DFT results

HSE06 hybrid DFT predicts that K2Ba2O3 in #166 has a calculated least direct gap of 4.02 eV.

r2SCAN meta-GGA gives Sr2HfSiO6 in #225 an electronic permittivity of 3.93, a lowest optical vibration at Γ of 98 cm⁻¹ and a highest vibration at Γ, with the longitudinal shift of 862 cm⁻¹.

r2SCAN meta-GGA predicts that Ni2PdGe2 in #139 has a volume of 15.1 Å³/atom.

r2SCAN meta-GGA gives Mg3ZnO4 in #12 a shear modulus of 115 GPa and a Young's modulus of 283 GPa.

r2SCAN meta-GGA predicts that LaPaO4 in #57 has a volume of 15.2 Å³/atom.

r²SCAN+rVV10 predicts that Mg5In4Ga4Se17 in #82 has a density of 4.60 g/cm³ and a cohesive energy of 3.53 eV/atom.

HSE06 with spin-orbit coupling where it matters, at 300 K predicts that HfTe3O8 in #206 (carriers: electrons) has a density-of-states mass of the electrons in HSE06 of 0.90 mₑ.

r2SCAN meta-GGA gives the ZnAl2GeAs4 (010) surface in #36 a surface energy of 0.62 J/m2.

r²SCAN+rVV10 gives Zn2Ga4Se5S3 in #4 a net moment of 0.00 μB/atom.

r2SCAN meta-GGA gives sinhalite (MgAlBO4) a density of 3.47 g/cm³, an energy above competing phases of -8 meV/atom and a cohesive energy of 6.28 eV/atom. Experiment gives it a density of 3.42 g/cm³ (sinhalite).

r2SCAN meta-GGA predicts that BaTcO3 in #221 has an energy of formation of -2.41 eV/atom.

r2SCAN meta-GGA gives B4 magnesium monosulfide a bulk modulus of 60 GPa. Experiment gives MgS (Fm-3m) a bulk modulus of 78.9 GPa.

r2SCAN meta-GGA gives interstitial H in NbNiB in Cmcm a binding energy of one added H atom of 0.23 eV, a volume that one added H atom takes up of 1.6 Å³ and a change of the cell's net moment with one H atom added of 0.00 μB.

derived from HSE06, and from the study of self-trapping (r²SCAN, with the carrier's self-interaction removed), with any spin-orbit correction predicts that CsC6O3NH4 in #14 has a calculated band gap, with any spin-orbit shift, less the depth of the self-trapped hole's level of 2.11 eV.

r2SCAN meta-GGA gives Zr11C8 in #12 an energy of formation of -0.80 eV/atom.

r2SCAN meta-GGA gives α-quartz silicon(IV) oxide in #152 a net moment of 0.00 μB/atom.

HSE06 hybrid DFT gives La7YO12 in #15 a net moment of 0.00 μB/atom.

r2SCAN meta-GGA predicts that Mg6HfO8 in #225 has a bulk modulus of 138 GPa.

r²SCANh predicts that Sr16PdSn7O30(O2) in #6 has a volume of 14.8 Å³/atom.

an estimate of Ce³⁺'s light (r²SCAN+U ΔSCF and a learned potential's force constants) predicts that BaY2MgAl2Hf2O12 in #122 has an estimated Stokes shift of Ce³⁺ of 0.30 eV and an estimated width of each of Ce³⁺'s two emission bands at 300 K of 230 meV.

r²SCAN+rVV10 gives Y4Bi2O in #139 a bulk modulus of 75 GPa.

HSE06 hybrid DFT predicts that Cu2BeSiTeSe3 in #7 has a net moment of 0.00 μB/atom.

the study of a defect (r²SCAN, against HSE06's band edges) gives interstitial H in BiCuOS in P4/nmm a defect's formation energy in mid-gap, under the growth that favours it of 1.66 eV.

r2SCAN meta-GGA predicts that the EuErRuH6 (111) surface in #216 (remark: on the ErH3 side of (111), next to Er) has a barrier to splitting adsorbed H2 in r2SCAN of 0.80 eV, a barrier to splitting gaseous H2 in r2SCAN of 0.64 eV and a transition-state energy for splitting H2 in r2SCAN of 0.64 eV.